Ni₃Te₄ [R3̄m, rhombohedral], at 5 GPa / PET-OMAD-S (machine-learned potential) / mean atomic volume 19 Å³ per atom
HLi₂PS₄ [P1, triclinic] / PET-MAD-S 1.6+D3(BJ) (machine-learned potential) / mean atomic volume 18 Å³ per atom
F₆HfSr [R3̄, rhombohedral] / PBEsol / mean atomic volume 21 Å³ per atom [lab value: F6HfSr (P21/c): volume = 15.94 Å³/atom (293 K, diffraction)]
AsPO4 [I41/a], at 6 GPa / HSE06 / mean atomic volume 10 Å³ per atom [lab value: AsPO4 (Pnma) at ambient pressure: volume = 12.71 Å³/atom (diffraction)]
Cs2ScI5 [P4/mmm], +0.75% uniaxial strain along [001] / PBEsol / mean atomic volume 48 Å³ per atom
SbNS2Cl6 [Immm] / rev-vdW-DF2 / mean atomic volume 26 Å³ per atom [lab value: volume = 26.22 Å³/atom (diffraction)]
Sn2GeS6 [P-3m1] / LDA / mean atomic volume 21 Å³ per atom
C₆Nb₂Si₃W [P3m1, trigonal], under uniaxial strain of +2% in the [11̄00] direction / PBEsol / mean atomic volume 12 Å³ per atom
BiSbSeTe₂ [C2, monoclinic], at 2 GPa / r²SCAN+D3(BJ) / mean atomic volume 30 Å³ per atom
In4NAs2Sb [R3m], -2% uniaxial strain along [0001] / r²SCAN / mean atomic volume 26 Å³ per atom
AuGeRhS₄ [Imma, orthorhombic], -2.25% biaxial strain parallel to (100) / HSE06 / mean atomic volume 18 Å³ per atom
Br₂I₄NbRb₂ [C2/m, monoclinic], under uniaxial strain of +1% in the [100] direction / PBEsol / mean atomic volume 37 Å³ per atom
Cs4Ca4AsPSb2 [Ama2] / PBEsol / mean atomic volume 38 Å³ per atom
Mn₂Mo₃Ni₃Pt₂ [P4/mmm, tetragonal], -2% biaxial strain parallel to (110) / r²SCAN (remark: doubtful) / mean atomic volume 13 Å³ per atom
AsRuSe [P2₁, monoclinic], +3% biaxial strain parallel to (001) / PET-OMAD-S (machine-learned potential) / mean atomic volume 18 Å³ per atom
CdCs₂F₄ [I4/mmm, tetragonal] / PBEsol / mean atomic volume 21 Å³ per atom